Calculated properties

Compound; Space group; Case; experiment; Functional; Result
FeMn3Si4; R3; -; -; DFT (PBEsol); "DOS within ~0.2 eV of EF 0.762 states/eV per atom; spin polarization P close to the Fermi level -39.62 %; highest spin moment of any atom 0.801 μ_B"
Cd2SeTe; Cm; -; -; DFT (r2SCAN); directional harmonic mean hole mass ⟨1/mh*⟩⁻¹ 0.250 m_e
MnSe; R-3m; at 4 GPa; -; hybrid DFT (HSE06); highest spin moment of any atom 4.400 μ_B
4H-Ge; No. 194; biaxial ε∥ = +1.5%, (10-10) plane; -; PET-MAD-S 1.6 (machine-learned potential); "E_strain 4.383 meV/atom; average in-plane stress (tensile positive) 1.914 GPa"
beta-MoGe2; I4/mmm; -; MoGe2 (Pnma): volume 15.65 Å³/atom (diffraction); DFT (PBEsol); volume per atom 14.9 Å^3/atom
Al2LaLuO6; No. 123; -; -; SevenNet-l3i5 (machine-learned potential); frequency of the lowest Γ-point optical mode (negative values denote imaginary frequencies) -198.5 cm^-1
Hf2SnSiO8; I-4m2; -; -; DFT (PBEsol); electron effective mass 0.53 m_e
MgPbBi2; P4/mmm; -; -; PET-OMat-S (machine-learned potential); "C11 39.50 GPa; C12 46.71 GPa; C13 33.83 GPa; C33 63.10 GPa; C44 9.28 GPa"
Ge4SeSn3Te6; No. 8; -3% biaxial strain parallel to (001), zero out-of-plane strain; -; TASK; theoretical minimum direct energy gap 0.387 eV
AlGaNP; No. 160; -; -; DFT (PBEsol); frequency of the lowest Γ-point optical mode (negative values denote imaginary frequencies) 119.6 cm^-1
PtSb; No. 194; same cell size and shape as NiSb; unstrained PtSb (B8_1, P63/mmc): band gap 0 eV (a metal, no gap); DFT-LDA; theoretical bandgap energy 0.00 eV
Ba2InSbSe5; No. 36; under uniaxial strain of +0.75% in the [001] direction; -; DFT (PBEsol); "E_strain 0.162 meV/atom; uniaxial stress σ (positive in tension) 0.263 GPa"